DFT results

PET-OMat-S (machine-learned potential) predicts that Fe7Ni in Pmmm, orthorhombic has a volume per atom of 12 Å3/atom.
PBEsol predicts that bcc chromium metal (+1% biaxial strain parallel to (001)) has a volume per atom of 11 Å3/atom. In experiments on unstrained Cr (Im-3m), the volume is 11.99 Å³/atom (diffraction).
r2SCAN+D3(BJ) predicts that Zr2TiPtS8 in P2/m has a volume per atom of 21 Å3/atom.
GFN1-xTB (tight binding) gives InB3N4 in Cm, monoclinic (remark: doubtful: it relaxed to a cell whose proportions differ from the given one's by over 8%) a volume per atom of 12 Å3/atom.
PET-MAD-S 1.6+D3(BJ) (machine-learned potential) predicts that C4H8N10O8 in P-1, triclinic has a volume per atom of 10 Å3/atom. Experimentally, C4H8N10O8 (P-1) has a volume of 9.79 Å³/atom (296 K, diffraction).
PBEsol predicts that Fe2IrAl3 in P4/mmm, tetragonal has a volume per atom of 12 Å3/atom.
PBEsol predicts that RbKAgSb in P-6m2, hexagonal has a volume per atom of 34 Å3/atom.
PBEsol predicts that CuAsTe in Pbcn has a volume per atom of 24 Å3/atom.
PET-MAD-S 1.6 (machine-learned potential) predicts that ordered Hf0.5Zr0.5In3 in P4/mmm, tetragonal has a volume per atom of 22 Å3/atom.
MACE-MPA-0 (machine-learned potential) predicts that Mg3IrO6 in R-3, rhombohedral (-1% biaxial strain parallel to (0001)) has a volume per atom of 11 Å3/atom.
PBEsol predicts that CuTiO3 in Pnma has a volume per atom of 10 Å3/atom.
rev-vdW-DF2 predicts that Sb3InTe6 in R3m, rhombohedral has a volume per atom of 32 Å3/atom.
r²SCAN gives body-centered tetragonal niobium dioxide in I41/a, tetragonal a volume per atom of 12 Å3/atom. In experiments on NbO2 (I41/a), the volume is 11.59 Å³/atom (diffraction).
r²SCAN predicts that ordered Ga0.625Al0.375Sb in R3m, rhombohedral has a volume per atom of 29 Å3/atom.
HSE06 gives ordered Mg0.5Cd0.5S in P3m1, trigonal a volume per atom of 24 Å3/atom.
LDA predicts that FeRu2Ga in Fm-3m, cubic (at 6 GPa) has a volume per atom of 12 Å3/atom.
PBEsol predicts that Ir5Sn2 in P4/mmm, tetragonal has a volume per atom of 17 Å3/atom.
HSE06 gives HfCr3C2N2 in R-3m (remark: not the ground state; doubtful) a volume per atom of 10 Å3/atom.
r²SCAN gives PbMg2ZnSe4 in Pm, monoclinic a volume per atom of 28 Å3/atom.
SevenNet-0 (machine-learned potential) gives Ag2InF5 in Cmcm a volume per atom of 19 Å3/atom.
EAM (force field) gives Ag2Cu5 in I4/mmm, tetragonal (initial structure: I4/mmm) a volume per atom of 13 Å3/atom.
vdW-DF-C09 predicts that AgHg2LaBi2 in P-3m1 has a volume per atom of 25 Å3/atom.
r²SCAN predicts that vacancy-ordered double perovskite Rb2SeBr6 in Fm-3m has a volume per atom of 33 Å3/atom.
MACE-MPA-0 (machine-learned potential) gives Co3In2B2 in Cmmm a volume per atom of 12 Å3/atom.
r2SCAN+D4 gives C14H10In2Cl4O4 in P-1, triclinic a volume per atom of 13 Å3/atom.
r²SCAN gives LuScGe2O7 in C2, monoclinic a volume per atom of 13 Å3/atom.
r²SCAN predicts that Y3Al3In2N8 in P2/m has a volume per atom of 12 Å3/atom.
LDA gives CS2 (carbon disulphide) in Cmce, orthorhombic (remark: doubtful: it relaxed to a cell whose proportions differ from the given one's by over 8%) a volume per atom of 22 Å3/atom.
rVV10 gives C18H12N6NiS4 in P-1 (at 3 GPa) (remark: doubtful: the cell isn't fully relaxed) a volume per atom of 11 Å3/atom. In experiments on C18H12N6NiS4 (P-1) at ambient pressure, the volume is 12.39 Å³/atom (15 K, diffraction).
PBEsol gives Al5N3As2 in Cm, monoclinic a volume per atom of 14 Å3/atom.
r²SCAN gives PuGa in I4/mmm (remark: doubtful: it relaxed to a cell whose proportions differ from the given one's by over 8%) a volume per atom of 22 Å3/atom.
PBEsol predicts that CsK2MnO4 in I-42m, tetragonal has a volume per atom of 19 Å3/atom.